Hf3PtS2Se6 in #10, uniaxial strain ∥ [010]: -1% by rev-vdW-DF2 => cell volume per atom 23 Å3/atom
Hf6N6TeS2 in P-31m by PBEsol => cell volume per atom 15 Å3/atom
Sr5O4Se in #12 by MACE-MPA-0 (machine-learned potential) => cell volume per atom 21 Å3/atom
WTiCrC3 in P3m1 by r2SCAN => cell volume per atom 10 Å3/atom
rocksalt scandium(III) nitride, ε_biax = +1.5% in the (110) plane by PBEsol => cell volume per atom 11 Å3/atom [experiment: unstrained ScN (Fm-3m): volume 11.46 Å³/atom (diffraction)]
SnGe3S4 in Pmmm by r2SCAN => cell volume per atom 21 Å3/atom
Sn3PtS6Se2 in #12 by r²SCAN+rVV10 => cell volume per atom 23 Å3/atom
C12H12N2S2 in #2, at 3 GPa by HSE06+D3 => cell volume per atom 9 Å3/atom
Rb2Si2Se5 in #15, ε_biax = -1.2% in the (001) plane by r2SCAN => cell volume per atom 32 Å3/atom
Ta3Mo5 in Imm2, at 2 GPa by HSE06 => cell volume per atom 16 Å3/atom
Pt5CuP in #123, uniaxial strain ∥ [100]: +2.4% by PET-MAD-S 1.6 (machine-learned potential) => cell volume per atom 15 Å3/atom
Mg2Zn3S2Te3 in #160, uniaxial strain ∥ [1-100]: -1% by PBEsol => cell volume per atom 26 Å3/atom
SOBr2 in #14, at 1 GPa by r²SCAN+D3(BJ) => cell volume per atom 24 Å3/atom
IrRhSi2 in #11, ε_biax = -0.5% in the (010) plane by r2SCAN => cell volume per atom 14 Å3/atom
CoPd4Ni2Ag in #99 by PBEsol => cell volume per atom 13 Å3/atom
KNbO3 in Pm-3m, +3% uniaxial strain along [001] by PET-OMAD-S (machine-learned potential) => cell volume per atom 13 Å3/atom [experiment: unstrained KNbO3 (P4mm): volume 12.98 Å³/atom (diffraction)]
XeC2O4F2 in #12, at 1.5 GPa by LDA => cell volume per atom 14 Å3/atom
Mn3Al in #194 by r²SCAN+rVV10 (remark: not the ground state; doubtful) => cell volume per atom 14 Å3/atom
Cu3SbS4 in #38, Ima2 ordering by SevenNet-l3i5 (machine-learned potential) (remark: doubtful: a label or description may not fit the structure that was computed) => cell volume per atom 19 Å3/atom [experiment: Cu3SbS4 (I-42m): volume 19.49 Å³/atom (diffraction)]
Cd4SeTeS2 in #38, ε_biax = +0.8% in the (100) plane by LDA => cell volume per atom 28 Å3/atom
Ti7Bi in #139, ε_biax = +1.5% in the (110) plane by PBEsol => cell volume per atom 18 Å3/atom
TiSOCl6 in #2, at 3 GPa by PET-OMAD-S+D3(BJ) (machine-learned potential) => cell volume per atom 20 Å3/atom
Sc3Ga2Al2N7 in #160 by PET-OMat-S (machine-learned potential) => cell volume per atom 10 Å3/atom
cubic Na3SbSe4 in I-43m, at 6 GPa by PBEsol => cell volume per atom 21 Å3/atom [experiment: Na3SbSe4 (I-43m) at ambient pressure: volume 26.38 Å³/atom (diffraction)]
Li2MgSi in #216 by PBEsol0 => cell volume per atom 16 Å3/atom
Ga2Al5P7 in #160 by HSE06 => cell volume per atom 20 Å3/atom
HgCr2O4 in I41/amd, -1% biaxial strain in the (100) plane by r2SCAN => cell volume per atom 12 Å3/atom [experiment: unstrained HgCr2O4 (Fd-3m): volume 11.53 Å³/atom (293 K, diffraction)]
IrCr2SbO8 in #65, uniaxial strain ∥ [001]: -1.5% by r2SCAN (remark: doubtful) => cell volume per atom 10 Å3/atom
V2Al in #139 by HSE06 => cell volume per atom 14 Å3/atom
Cr4Ga in #87 by PBEsol => cell volume per atom 12 Å3/atom
Cu2CdHfSe4 in #121, uniaxial strain ∥ [001]: +0.5% by r2SCAN => cell volume per atom 24 Å3/atom
Nb2Cr3N5 in #187 by PBEsol => cell volume per atom 9 Å3/atom